DFT results

MoN₃Ta₂ (P6̄) | MACE-MPA-0 (machine-learned potential) | volume: 11.0 Å³/atom
SSn (P6₃mc) | rev-vdW-DF2 | density of states within about 0.2 eV of the Fermi level: 0.078 states/eV per atom
alpha-quartz-type FePO4 (P3121) | GGA-PBEsol (remark: not the ground state) | volume: 14.2 Å³/atom; vs experiment: volume 13.94 Å³/atom (diffraction)
O₄Zn₃ (Fd3̄m) | SevenNet-0 (machine-learned potential) | volume: 11.2 Å³/atom